| formula | symmetry | system | method | remark | result | measured |
|---|---|---|---|---|---|---|
| Ga2O3 | P-3m1 | - | r2SCAN meta-GGA | - | density 5.859 g/cm³; mean distance to the nearest neighbour 1.946 Å; lattice constant a 3.003 Å; lattice constant c 6.802 Å; mean distance from the Ga site to its 7 nearest neighbours 2.187 Å | Ga2O3 (hexagonal): density = 6440 kg/m³ |
| BaSrF2Cl2 | Imma | - | DFT (PBE) | - | theoretical smallest direct gap 5.678 eV | - |
| AgBiCl4 | - | sheet, +2% uniaxial strain along a shortest lattice vector | DFT (PBE) | - | energy relative to the unstrained cell 1.580 meV/atom; uniaxial stress, positive in tension 0.466 N/m | - |
| hafnium germanate (HfGeO4) | Pmn21 | (001) biaxial strain, ε = +1.6% | HSE06@PBE | - | theoretical smallest direct gap 5.763 eV | - |
| TiPBr | P-6m2 | (0001) biaxial strain, ε = +1.5% | DFT-LDA | without LO-TO splitting | top optical phonon 438 cm-1 | - |
| LiNaO | F-43m | - | DFT (PBE) | - | lattice constant a 5.207 Å; density 2.161 g/cm³; mean distance to the nearest neighbour 2.255 Å | - |
| AsAlNSb | P3m1 | - | DFT (PBE) | doubtful | density of states within about 0.2 eV of the Fermi level 0.099 states/eV per atom | - |
| Au3Y3Sb4 | I-43d | (001) biaxial strain, ε = -2.4% | r2SCAN meta-GGA | - | density 9.444 g/cm³; mean distance to the nearest neighbour 2.822 Å; shortest distance from Sb to its first shell of neighbours 2.744 Å; longest distance from Sb to its first shell of neighbours 2.784 Å; strain normal to the (001) plane 2.141 % | unstrained Au3Y3Sb4 (I-43d): density = 9.35 g/cm³ (directly measured density) |
| Ti4HfS3Se7 | P3m1 | (0001) biaxial strain, ε = -2.4% | r2SCAN+D3(BJ) | - | theoretical band gap 0.00 eV | - |
| ZrP2S6 | Fdd2 | at the lattice parameters of TiP2S6 | DFT (PBEsol) | - | mean electron mass 1.16 m_e | - |
| Bi2Sb2Se3Te3 | Cm | at 4.5 GPa | PBE+D3(BJ) | - | lattice constant a 18.94 Å; lattice constant b 4.104 Å; lattice constant c 7.107 Å; density 7.764 g/cm³; mean distance to the nearest neighbour 2.876 Å; shortest distance from Bi to its first shell of neighbours 2.837 Å | - |
| VGaC2 | P3m1 | (0001) biaxial strain, ε_∥ = +2%, ε_⊥ = 0 | DFT (PBE) | - | mean distance to the nearest neighbour 1.956 Å; shortest distance from V to its first shell of neighbours 1.802 Å; longest distance from V to its first shell of neighbours 2.042 Å | - |
| Zn2SeTe | P3m1 | - | DFT (PBEsol) | - | mean electron mass 0.10 m_e | - |
| ZrHfSi2N4O2 | P1 | at the lattice parameters of HfGeSi2N4O2 | GW (G0W0 from PBEsol) | - | theoretical smallest direct gap 4.797 eV | - |
| Mg2Zn3O5 | R3m | -2% biaxial strain in the (10-10) plane | DFT (PBEsol) | - | strain normal to the (10-10) plane 2.142 % | - |
| cubic vanadium(III) nitride | - | - | DFT (PBE) | - | volume 8.7 Å³/atom | volume = 8.82 Å³/atom (293 K, diffraction) |
| LiPdIn2 | Fm-3m | - | DFT-LDA | doubtful: it includes the strain energy of another functional's geometry | energy of formation -0.51 eV/atom | - |
| In8GeSiO16 | P-1 | at 4 GPa | TPSS | - | mean electron mass 0.21 m_e | - |
| stishovite (silicon(IV) oxide) | - | - | DFT-LDA | - | theoretical band gap 5.68 eV | optical gap = 8.75 eV (single crystal, 290 K, optical absorption threshold) |
| CuAl2-type In2Ag | - | (001) biaxial strain, ε = -0.8% | r2SCAN meta-GGA | doubtful: the k-mesh, or the interpolation on it, may be too coarse | lattice constant a 6.803 Å; lattice constant c 5.781 Å; shortest distance from Ag to its first shell of neighbours 2.891 Å; longest distance from Ag to its first shell of neighbours 2.949 Å; strain normal to the (001) plane 0.668 % | unstrained In2Ag (CuAl2 type, I4/mcm): a = 6.883, c = 5.615 Å |
| CuNaH2S2 | Pccm | (010) biaxial strain, ε = +0.5% | PBE+D3 | - | theoretical band gap 1.68 eV | - |
| Fe2TaTi | Fm-3m | - | SevenNet-l3i5 (machine-learned potential) | - | bulk modulus 204 GPa | - |
| CuHgSTe | P-4m2 | - | DFT (PBE) | - | density 6.819 g/cm³; mean distance to the nearest neighbour 2.471 Å; lattice constant a 4.042 Å; lattice constant c 12.63 Å; mean distance from the Cu site to its 4 nearest neighbours 2.442 Å | - |
| GaLaCaO4 | I4mm | - | DFT (PBE) | - | theoretical band gap 3.46 eV | - |
| Sn2Au | Fm-3m | - | PW91 | - | volume 26.2 Å³/atom | Sn2Au (Pbca): volume = 23.72 Å³/atom (diffraction) |
| ScBiTi2O6 | P4/mmm | - | PET-OMat-S (machine-learned potential) | - | lowest optical phonon at the zone centre (negative if imaginary) -226.0 cm⁻¹ | - |
| Ge3SiC2 | P3m1 | at 2 GPa | DFT-LDA | - | density of states within about 0.2 eV of the Fermi level 0.292 states/eV per atom | - |
| InAuMn2 | P4/mmm | - | DFT-LDA | doubtful: it includes the strain energy of another functional's geometry | energy of formation 0.33 eV/atom | - |
| Al5CuNi3Co | P4mm | - | r2SCAN meta-GGA | - | density 6.054 g/cm³; mean distance to the nearest neighbour 2.476 Å; lattice constant a 2.881 Å; lattice constant c 14.32 Å; mean distance from the Co site to its 14 nearest neighbours 2.635 Å | - |
| ScNbH2 | Pmmm | +2.4% biaxial strain in the (100) plane | PET-MAD-S 1.6 (machine-learned potential) | without LO-TO splitting | top optical phonon 1488 cm-1 | - |
| Ti3C2Sn MAX phase | P63/mmc | - | DFT (PBEsol) | - | density 6.107 g/cm³; mean distance to the nearest neighbour 2.243 Å; lattice constant a 3.116 Å; lattice constant c 18.52 Å; mean distance from the Sn site to its 6 nearest neighbours 2.937 Å | density = 5.95 g/cm³ (theoretical density from lattice parameters), a = 3.13, c = 18.65 Å (MAX phase) |
| Magnéli phase V5O9 | - | (001) biaxial strain, ε = +0.8% | DFT (PBEsol) | - | volume 9.9 Å³/atom | unstrained V5O9 (P-1): volume = 9.99 Å³/atom (diffraction) |